## perovskite KTaO3
MACE-MPA-0 (machine-learned potential) results
volume: 13.1 Å³ per atom
measured: volume 12.69 Å³/atom (298 K, diffraction)

## ScTlSeS [P2/m, No. 10], 1 + 1 superlattice
HSEsol results
computed band gap: 0.77 eV

## InGaS2, sheet, two layers, parallel, S over S
HSE06@PBE results
remark: doubtful
ionisation energy: 6.93 eV

## Na2Ag2TeSe [P4mm, No. 99], 1 + 1 superlattice
SevenNet-0 (machine-learned potential) results
modulus of rigidity (Hill average): 9.89 GPa
Hill Young's modulus EH: 26.60 GPa
highest zone-center phonon frequency of the computed cell: 144.5 cm⁻¹